DFT results

When Sr2FeBiO6 in P4/mmm is calculated with SevenNet-l3i5 (machine-learned potential), the compression modulus is 123 GPa. When Sc2InN3 in P4/mmm (under uniaxial strain of +4.5% in the [001] direction, other dimensions fixed) is calculated with DFT-PBEsol, the E_strain is 20.60 meV per atom and the uniaxial stress (+ tensile, − compressive) is 11.44 GPa. We ran DFT-PBE on Er2Ni17B3 in R-3m and found that its enthalpy of formation is -0.2 eV atom⁻¹. Experimentally, unstrained InN (P63mc) has a volume of 15.39 Å³/atom (diffraction). We ran DFT-PBEsol on indium mononitride (InN) (+0.8% uniaxial strain parallel to [0001]) and found that its mean atomic volume is 15 Å3/atom.